First-principles data

In3GaAl2N6 (Cm, monoclinic), (100) in-plane biaxial strain of +2%, no out-of-plane cell relaxation by GGA-PBE -> harmonic mean of the directional hole effective masses 0.308 m_e, strain energy E_s 10.68 meV/atom, mean biaxial stress (tension positive) 6.310 GPa
Ta3Zn (Pmm2) by LDA (VWN) -> average DOS within approximately ±0.2 eV of the Fermi level 0.909 states/eV per atom, mean magnitude of the group velocity on the Fermi surface 2.999 10⁵ m/s
ZnSnO2 (Imma, orthorhombic) by PBE+D3(BJ) -> E_form -1.18 eV/atom
IrRhCu6 (P-6m2, hexagonal) by PET-OMat-S (machine-learned potential) -> Hill-averaged shear modulus G_H 48.08 GPa, Young's modulus (Voigt–Reuss–Hill average) 131.8 GPa, elastic tensor component C11 240.3 GPa, elastic tensor component C12 160.5 GPa, elastic tensor component C13 113.9 GPa, elastic tensor component C33 275.0 GPa
GeScSbSe4 (I-4m2, tetragonal) by GGA-PBE -> E_form -0.67 eV/atom
CoNiAl2 (P4/mmm, tetragonal), (001) in-plane biaxial strain of +3%, no out-of-plane cell relaxation by EAM (force field) -> strain energy E_s 22.60 meV/atom, mean biaxial stress (tension positive) 9.976 GPa
InBPAs (R3m, rhombohedral) by B3PW91 (remark: doubtful: the step to a band edge, which was taken from another method's bands, may not hold here) -> calculated minimum direct energy gap 1.184 eV
Tc2Al (I4/mmm, tetragonal) by MS2 -> average DOS within approximately ±0.2 eV of the Fermi level 0.566 states/eV per atom, mean magnitude of the group velocity on the Fermi surface 4.173 10⁵ m/s
diamond (carbon), under biaxial strain of -1.5% in the (001) plane by r2SCAN meta-GGA (remark: without LO-TO splitting) -> ω_max(Γ) 1363 1/cm [experiment: unstrained C (diamond, Fd-3m): highest zone-centre phonon 1332 cm⁻¹ (single crystal, T2g, Raman)]
KInTe2 (I4/mcm), on the lattice of TlInTe2 by GLLB-SC -> conduction-band effective mass 0.25 m_e
4H-SiC (P63mc), +2% uniaxial strain along [0001] by r2SCAN meta-GGA -> cell volume per atom 10.5 A^3/atom [experiment: unstrained SiC (R3m): volume 10.36 Å³/atom (diffraction)]
Sr2RuPbO6 (P4/mmm, tetragonal) by GGA-PBE -> E_form -1.65 eV/atom
xenotime yttrium(III) phosphate (I41/amd, tetragonal) by HSE06@PBE -> calculated band-gap energy 7.86 eV [experiment: optical gap 8.55 eV (powder, 7 K, exciton peak in VUV luminescence excitation spectrum)]
cubic barium metastannate (Pm-3m, cubic) by GLLB-SC (remark: doubtful) -> harmonic mean of the directional hole effective masses 1.259 m_e
GaAlBN3 (P3m1) by HSE06 hybrid DFT -> calculated minimum direct energy gap 4.752 eV
Sn5GeSi10 (P2, monoclinic) by PET-MAD-S 1.6 (machine-learned potential) -> minimum optical phonon frequency ω_min at the Γ point (imaginary modes negative) 60.01 1/cm
ZrTaC2 (P-3m1, trigonal) by GGA-PBEsol -> E_form -0.81 eV/atom
WC-type niobium(III) nitride, strained +3.6% in shear between [1-100] and [11-20] by GGA-PBEsol -> average nearest-neighbour interatomic distance 2.202 angstrom, shortest N nearest-neighbour distance 2.202 angstrom, maximum distance from N to its first-shell neighbors 2.230 angstrom
IrCo3Si8 (Cmmm, orthorhombic) by SevenNet-0 (machine-learned potential) -> cell volume per atom 13.6 A^3/atom
ZrTiN2 (R-3m, rhombohedral) by GGA-PBE -> cell volume per atom 10.9 A^3/atom
NiCoF2Cl2 (Cmmm, orthorhombic) by GGA-PBEsol (remark: without LO-TO splitting) -> ω_max(Γ) 421 1/cm
TiTaCo6 (P4/mmm, tetragonal) by PET-OMat-S (machine-learned potential) -> Hill-averaged shear modulus G_H 106.0 GPa, Young's modulus (Voigt–Reuss–Hill average) 272.1 GPa, elastic tensor component C11 287.3 GPa, elastic tensor component C12 171.7 GPa, elastic tensor component C13 170.2 GPa, elastic tensor component C33 286.3 GPa
Ca2RuNbO6 (I4/m, tetragonal) by SevenNet-l3i5 (machine-learned potential) -> E_form -2.32 eV/atom
GaAlN2 (P3m1, trigonal), (0001) in-plane biaxial strain of +2%, no out-of-plane cell relaxation by GGA-PBEsol (remark: without LO-TO splitting) -> ω_max(Γ) 673 1/cm